Computed values

compound & space group & method & result & experiment \\
\hline
Th3Ni3Sb4 & I-43d & HSE & calculated minimum direct band gap 1.19 eV & - \\
Ba$_{2}$PbTeO$_{6}$ & C2/m, monoclinic & HSE & calculated minimum direct band gap 3.95 eV; calculated E$_{g}$^SOC 2.75 eV & - \\
magnesium niobate & P$\bar{3}$1m, trigonal & HSE & calculated minimum direct band gap 4.90 eV; calculated E$_{g}$^SOC 4.77 eV; density ρ 4.86 g/cc; ΔE vs. competing phases 99 meV atom⁻¹ & MgNb2O6 (Pbcn): optical gap = 4.2 eV (single crystal, 15 K, optical absorption edge); MgNb2O6 (columbite, Pbcn): density = 5.04 g/cm³ \\
AgNiAlCl$_{6}$ & R3, rhombohedral & HSE & calculated minimum direct band gap 3.73 eV; calculated E$_{g}$^SOC 3.68 eV & - \\
Ba2ZnO3 & Imm2 & HSE & calculated minimum direct band gap 2.89 eV & - \\
Ag$_{8}$HgIn$_{8}$GeTe$_{7}$S$_{7}$ & P1, triclinic & HSEsol & calculated minimum direct band gap 1.26 eV; density ρ 5.82 g/cc; ΔE vs. competing phases 105 meV atom⁻¹ & - \\
Mg$_{2}$HgZnO$_{4}$ & Pmn2$_{1}$, orthorhombic & HSE & calculated minimum direct band gap 2.23 eV; density ρ 6.01 g/cc; ΔE vs. competing phases 88 meV atom⁻¹ & - \\
HfTiN2I2 & P2/c & HSE & calculated minimum direct band gap 1.38 eV; calculated E$_{g}$^SOC 1.29 eV & - \\
MgZnAs2 & P212121 & HSE & calculated minimum direct band gap 1.37 eV; calculated E$_{g}$^SOC 1.08 eV & - \\
MgAlReN$_{4}$ & P4$_{1}$22, tetragonal & HSEsol & calculated minimum direct band gap 2.77 eV; calculated E$_{g}$^SOC 2.77 eV; density ρ 6.76 g/cc; ΔE vs. competing phases 128 meV atom⁻¹ & - \\
β-NaFeO2-type zinc germanium nitride & - & HSE & calculated minimum direct band gap 3.21 eV; calculated E$_{g}$^SOC 3.21 eV & band gap = 3.2 eV (powder, diffuse reflectance at room temperature), band gap = 3.4 eV (direct) \\
ordered Sr$_{0.5}$Ca$_{0.5}$F$_{2}$ & P4/mmm, tetragonal & HSE & calculated minimum direct band gap 9.09 eV & - \\
As2BrCuFInO4 & P-1, triclinic & HSE & calculated minimum direct band gap 3.14 eV; calculated E$_{g}$^SOC 3.10 eV & - \\
CaSn$_{2}$Te$_{3}$ & I4/mmm, tetragonal & HSE & calculated minimum direct band gap 0.74 eV; calculated E$_{g}$^SOC 0.57 eV & - \\
trivanadium heptoxide & Cc, monoclinic & HSE & calculated minimum direct band gap 2.33 eV & - \\
Gd3Lu4ScH8O8 & P-4 & HSE & calculated minimum direct band gap 4.47 eV; calculated E$_{g}$^SOC 4.17 eV & - \\